Simulation summary

Within DFT (LDA), the (010) surface of TiTaAl2C4 [C2/m] (4.6 Å film) is found to have a work function of 4.80 eV.
Cu substituting for Pd (5-fold site) in LaPd2SbP [Cmme] (1 in 12) was studied in MACE-MPA-0 (machine-learned potential), where its substitution energy equals 0.77 eV.
Within hybrid DFT (HSE06), a Cd-for-Ni substitution (Cd(Ni)) in NiPt₂Fe [No. 123] (with 25% cadmium) is found to have a density of states within about 0.4 eV of the Fermi level of 0.338 states/eV per atom, a spin polarisation near the Fermi level of -45.03 %, a net spin moment of the cell of 20.79 μB and a largest spin moment on one atom of 3.743 μB.
Within DFT (r2SCAN), Pb substituting for Ba (6-fold site) in Ba3MoO6 [C2/m] (1 in 12) is found to have a calculated widest gap near the Fermi level of 1.686 eV and a calculated gap between filled and empty levels of 1.686 eV.
Within hybrid DFT (HSE06), a Hf-for-Ca substitution (Hf(Ca)) in Ca₂Sr₅ [No. 12] (substitution level 1/8) is found to have a density of states within about 0.4 eV of the Fermi level of 1.082 states/eV per atom.
Within DFT-PBEsol, Sn₂CdPbSe₃S [No. 8] is found to have a volume of 25.3 Å³ per atom.
Within SCAN+rVV10, ZrHfBa₂F₁₂ [No. 21] (remark: doubtful: it includes the strain energy of another functional's geometry) is found to have an energy of mixing from BaZrF6 and BaHfF6 in the Cmme structure of 0.082 meV/atom.
Sn2Ge3SeTe4 [R3m] was studied in MACE-MPA-0 (machine-learned potential), where its shear modulus (Hill average) equals 12.56 GPa, its Young's modulus (Hill average) equals 32.71 GPa, its elastic constant C11 equals 63.81 GPa, its elastic constant C12 equals 19.82 GPa, its elastic constant C13 equals 20.11 GPa and its elastic constant C33 equals 25.95 GPa.
Within mBEEF, InAl₂Cu₃Y₃ [No. 38] (remark: doubtful: it includes the strain energy of another functional's geometry) is found to have an energy of mixing from YCuIn and YCuAl in the P-62m structure of 1.355 meV/atom.
Within PET-OMat-S (machine-learned potential), Ni₇Co₅B₄ [No. 1] is found to have a bulk modulus of 237 GPa.
a Sn₃In(100) slab [No. 139] (film 4.7 angstroms in thickness) was studied in DFT (r2SCAN), where its surface energy equals 0.26 J/m².
Within DFT (LDA), LiP [No. 14] (remark: doubtful: it includes the strain energy of another functional's geometry) is found to have a formation energy of -0.57 eV per atom.
A (110) slab of CaBa₂TeO₆ (thickness ≈ 12 Å, S substituted for the outermost O) was studied in hybrid DFT (HSE06), where its calculated smallest direct gap equals 2.345 eV.
In₂Zn₂S₅ [No. 160] was studied in vdW-DF-cx, where its volume equals 22.3 Å³ per atom. When it is measured, the volume is 22.00 Å³/atom (diffraction).
Within PBEsol+DMFT, Ni₃CrTe₄ [No. 215] is found to have a largest lasting moment of a d shell in the paramagnet of 0.960 μB and a largest instantaneous moment of a d shell of 2.344 μB.
W₂VCN₂ [No. 187] was studied in DFT-PBEsol, where its density of states within about 0.2 eV of the Fermi level equals 0.333 states/eV per atom, its shear modulus (Hill average) equals 267.6 GPa, its Young's modulus (Hill average) equals 652.6 GPa, its elastic constant C11 equals 736.6 GPa, its elastic constant C12 equals 194.6 GPa and its elastic constant C13 equals 182.0 GPa.